First-principles data

crystal  space group  case  theory  remark  result  measured
AlSb  -  -  HSE06  -  theoretical smallest direct gap 2.361 eV  smallest direct gap = 2.22 eV (zincblende)
rhombohedral ordered Mg0.5Zn0.5O  R3m, #160  (0001) plane strained biaxially by -0.75%  PBEsol  -  transverse wave speed cT in a polycrystalline solid 3.081 km/s; Debye temperature from elastic constants 455.1 K  -
CuAl  Pm-3m  -  PBE  -  average volume per atom 13.5 A^3/atom  CuAl (C2/m): volume = 14.03 Å³/atom (diffraction)
TiNiSi  F-43m  -  BLYP  doubtful: it includes the strain energy of another functional's geometry  ΔHf -0.69 eV/atom  -